DFT results

According to HSE06, MnP-type platinum monogermanide has a V/N of 16.3 Å³/atom. In experiments on it, the volume is 16.08 Å³/atom (diffraction). At the r2SCAN level, Cs4HFBr2 (space group P2/m) shows a V/N of 38.1 Å³/atom. At the AM05 level, wulfenite (PbMoO4) (space group I41/a) (at 3 GPa) shows a V/N of 14.2 Å³/atom. In experiments on PbMoO4 (I41/a) at ambient pressure, the volume is 14.90 Å³/atom (diffraction). According to SevenNet-l3i5 (machine-learned potential), Hf$_4$CB$_3$ (space group Pm-3m) has a V/N of 13.7 Å³/atom. According to r2SCAN, zinc-blende indium(III) antimonide has a V/N of 35.3 Å³/atom. In experiments on it, the volume is 33.98 Å³/atom (diffraction). At the OFR2 level, NiAuSn$_4$ (space group P4/mmm) shows a V/N of 22.3 Å³/atom. According to MACE-MPA-0 (machine-learned potential), ordered Ga$_{0.75}$Al$_{0.25}$P$_{0.5}$As$_{0.5}$ (space group P3m1) (+1.6% uniaxial strain along [1-100]) has a V/N of 22.4 Å³/atom. At the r2SCAN+D3(BJ) level, Cl$_3$F (space group Cmc2$_1$) shows a V/N of 24.1 Å³/atom. At the r2SCAN level, HfTaO$_4$ (space group I4$_1$md) shows a V/N of 12.2 Å³/atom. At the MACE-MPA-0 (machine-learned potential) level, RhPd$_2$Sn (space group P4/mmm) shows a V/N of 16.3 Å³/atom. According to optB86b-vdW, MgCuLa (space group P-62m) has a V/N of 24.5 Å³/atom. According to PBEsol, WP2 (space group C2/m) (+1.5% biaxial strain in the (100) plane) has a V/N of 14.7 Å³/atom. Experiment gives unstrained WP2 (C2/m) a volume of 14.60 Å³/atom (diffraction). According to HSE06, YCo$_2$SiAs (space group I4mm) has a V/N of 15.1 Å³/atom. At the r2SCAN level, K$_2$CdGeS$_4$ (space group C2) shows a V/N of 27.0 Å³/atom. At the r2SCAN+SOC level, ordered Zr$_{0.5}$Hf$_{0.5}$C (space group R3m) shows a V/N of 16.1 Å³/atom. According to LDA, TaAu$_2$Cu (space group P4mm) has a V/N of 15.4 Å³/atom. According to PET-OMat-S+D3(BJ) (machine-learned potential), KNa2TlBr3Cl (space group Pm) has a V/N of 29.6 Å³/atom. At the LAK level, L12 titanium trialuminide shows a V/N of 15.6 Å³/atom. At the PBEsol+D3 level, Al$_3$As$_2$Sb (space group P3m1) (-1% biaxial strain in the (0001) plane) shows a V/N of 24.6 Å³/atom. At the r2SCAN level, PtCu$_2$ (space group C2/m) shows a V/N of 12.9 Å³/atom. At the PET-OMat-S (machine-learned potential) level, YSi$_2$NbO$_8$ (space group I-4m2) shows a V/N of 11.4 Å³/atom. At the r2SCAN level, CoPtNiSi3 (space group R3m) shows a V/N of 13.5 Å³/atom. At the r2SCAN+D4 level, ordered Cs$_{0.5}$Rb$_{0.5}$CN (space group Pmm2) shows a V/N of 28.9 Å³/atom. According to r2SCAN+rVV10, CsLiGeF$_6$ (space group P312) (+1.5% biaxial strain in the (0001) plane) has a V/N of 16.6 Å³/atom. According to PBEsol, SiGe2 (space group Pnnm) has a V/N of 17.8 Å³/atom. At the PBEsol level, CaAlAsO (space group P63mc) shows a V/N of 18.3 Å³/atom. At the r2SCAN level, Sc2HfP2 (space group Immm) shows a V/N of 20.6 Å³/atom. According to MACE-MPA-0 (machine-learned potential), NbMnIrNi (space group Pmmm) has a V/N of 13.9 Å³/atom. According to r2SCAN, TiRh$_2$Cu (space group P4/mmm) has a V/N of 13.4 Å³/atom. According to PET-OMAD-S (machine-learned potential), Mo$_2$PtNi (space group Pmmm) has a V/N of 13.9 Å³/atom. At the r2SCAN level, HfPd2Ni (space group I4/mmm) shows a V/N of 14.9 Å³/atom. According to SevenNet-0 (machine-learned potential), AuInGe$_2$O$_6$ (space group R3) has a V/N of 11.4 Å³/atom.